{"compound": "Sr2Sn", "space_group": "Fm-3m", "method": "r2SCAN+rVV10", "bulk modulus [GPa]": 28}
{"compound": "LaIrGe3", "space_group": "I4mm", "method": "r2SCAN", "formation energy [eV per atom]": -0.77}
{"compound": "CsCuF4", "space_group": "I4/mcm", "method": "r2SCAN", "theoretical band gap [eV]": 2.02}
{"compound": "NaNpO2(CO3)", "space_group": "Pmn21, no. 31", "method": "r2SCAN", "volume [Å³ per atom]": 14.2, "measured": "volume 14.16 Å³/atom (diffraction)"}
{"compound": "FeCN2", "space_group": "P63/mmc, no. 194", "method": "r2SCAN+rVV10", "largest atomic moment [μB]": 3.34, "magnetisation [T]": 0.00}
{"compound": "Cs5CoCl4F4", "space_group": "Pm, no. 6", "method": "r2SCAN", "net magnetic moment [μB per atom]": 0.00}
{"compound": "Ba2ZnWO6", "space_group": "Fm-3m, no. 225", "method": "r2SCAN", "density [g/cm³]": 7.67, "energy above competing phases [meV/atom]": -17, "cohesive energy [eV/atom]": 5.76}
{"compound": "Sr3Cr2Re2O12", "space_group": "P-4m2, no. 115", "method": "r2SCAN", "formation energy [eV per atom]": -2.48}
{"compound": "L10 MnGa", "space_group": "P4/mmm, no. 123", "method": "PBE", "volume [Å³ per atom]": 13.4}
{"compound": "Ho2NiMnO6", "space_group": "P21/c", "method": "r2SCAN+U", "remark": "4f moments left out", "net magnetic moment [μB per atom]": 0.50}
{"compound": "RhVO4", "space_group": "Pnc2, no. 30", "method": "r2SCAN", "theoretical least direct gap [eV]": 0.64}
{"compound": "LaNiC2", "space_group": "Amm2, no. 38", "method": "r2SCAN", "volume [Å³ per atom]": 13.9}
{"compound": "LiOH", "space_group": "Cc, no. 9", "method": "r2SCAN+rVV10", "volume [Å³ per atom]": 7.5, "measured": "LiOH (P4/nmm): volume 9.08 Å³/atom (diffraction)"}
{"compound": "As4Te3", "space_group": "R-3m, no. 166", "method": "r2SCAN+rVV10", "density [g/cm³]": 6.63, "energy above competing phases [meV/atom]": 132, "cohesive energy [eV/atom]": 2.70, "states at Fermi level [per eV per atom]": 0.41}
{"compound": "K2MgS2", "space_group": "Ibam", "method": "HSE06", "theoretical least direct gap [eV]": 4.15}
{"compound": "CsRb2Au3Bi2", "space_group": "R-3m, no. 166", "system": "temperature: 300, doping: 20", "method": "r2SCAN's bands with HSE06's correction to the gap (with spin-orbit coupling)", "theoretical band gap with spin-orbit coupling, negative for an overlap [eV]": 1.17}
{"compound": "LaAl4", "space_group": "I4/mmm, no. 139", "method": "r2SCAN", "volume [Å³ per atom]": 21.2}
{"compound": "Cs3Rb2(SCN)5", "space_group": "P1, no. 1", "method": "r2SCAN", "density [g/cm³]": 2.71}
{"compound": "Ti6BiSb", "space_group": "P-4m2", "method": "PBE", "shear modulus [GPa]": 16, "Young's modulus [GPa]": 45}
{"compound": "Li2S2", "space_group": "Pnma", "method": "r2SCAN", "formation energy [eV per atom]": -1.06}
{"compound": "Gd6AuBi2", "space_group": "P-62m, no. 189", "method": "r2SCAN", "volume [Å³ per atom]": 29.7}
{"compound": "Rb2LiGdCl6", "space_group": "Fm-3m, no. 225", "method": "PBE", "density [g/cm³]": 3.12, "energy above competing phases [meV/atom]": 10, "cohesive energy [eV/atom]": 3.68}
{"compound": "Ba2Sr2Nb2O9", "space_group": "P-3m1", "method": "r2SCANh", "net magnetic moment [μB per atom]": 0.00}
{"compound": "La3TlC", "space_group": "Pm-3m, no. 221", "method": "r2SCAN", "formation energy [eV per atom]": -0.42}
{"compound": "orthorhombic La2CuO4", "method": "r2SCAN", "formation energy [eV per atom]": -2.85}
{"compound": "LaSiP3", "space_group": "P21/c, no. 14", "method": "r2SCAN", "net magnetic moment [μB per atom]": 0.00}
{"compound": "KVO3", "space_group": "C2/m, no. 12", "method": "r2SCAN+U", "volume [Å³ per atom]": 18.3, "measured": "KVO3 (Pbcm): volume 15.87 Å³/atom (diffraction)"}
{"compound": "GaTiTe", "space_group": "I4/mmm, no. 139", "method": "r2SCAN", "density [g/cm³]": 7.00, "cohesive energy [eV/atom]": 3.80, "states at Fermi level [per eV per atom]": 0.33}
{"compound": "Mn2GeSe4", "space_group": "Pnma", "method": "r2SCAN", "largest atomic moment [μB]": 4.40, "magnetisation [T]": 0.00, "lead of parallel spins over the best other order [meV per magnetic atom]": -57}
{"compound": "Lu2AgNbO6", "space_group": "R3", "method": "HSE06", "net magnetic moment [μB per atom]": 0.00}
{"compound": "Cs2NaVO4", "space_group": "P21/m, no. 11", "method": "r2SCAN", "density [g/cm³]": 4.33, "energy above competing phases [meV/atom]": -32, "cohesive energy [eV/atom]": 4.69}
{"compound": "Na3La2(BO3)3", "space_group": "C2, no. 5", "method": "r2SCAN", "volume [Å³ per atom]": 12.5}